We ran HSE06@PBE on Al4AsPSb2 in Pmm2 (Pm order with 62% unlike pairs) and found that its computed energy gap is 1.24 eV.

We ran rev-vdW-DF2 on trigonal WMoS2Se2 in P3m1, No. 156 and found that its K0 is 55 GPa.

We ran PBE on monoclinic MgCdW2O8 in P2, No. 3 and found that its volume per atom is 12.2 Å3/atom.

We ran r2SCAN on monoclinic YAl3O6 in C2/m, No. 12 (remark: doubtful: it includes the strain energy of another functional's geometry) and found that its E_f is -3.30 eV atom⁻¹.

When CuAu-ordered InGaP2 in P-4m2 is calculated with r2SCAN, the volume per atom is 22.9 Å3/atom.

We ran PBEsol on tetragonal FeCo2Ni in P4/mmm, No. 123 and found that its magnetic moment per atom is 1.58 μB/atom.

We ran PBEsol on Bi3Sb2Te5 in R-3m (+2% uniaxial strain along [0001], other dimensions held) and found that its mean nearest-neighbour distance is 3.172 Å, its shortest center-to-vertex distance in the Te coordination polyhedron is 3.134 Å and its first-shell Te bond distance (max.) is 3.229 Å.

In the lab, NiSi (Pnma) shows a volume of 12.09 Å³/atom (diffraction). When MnP-type NiSi in Pnma is calculated with PBEsol, the volume per atom is 11.8 Å3/atom.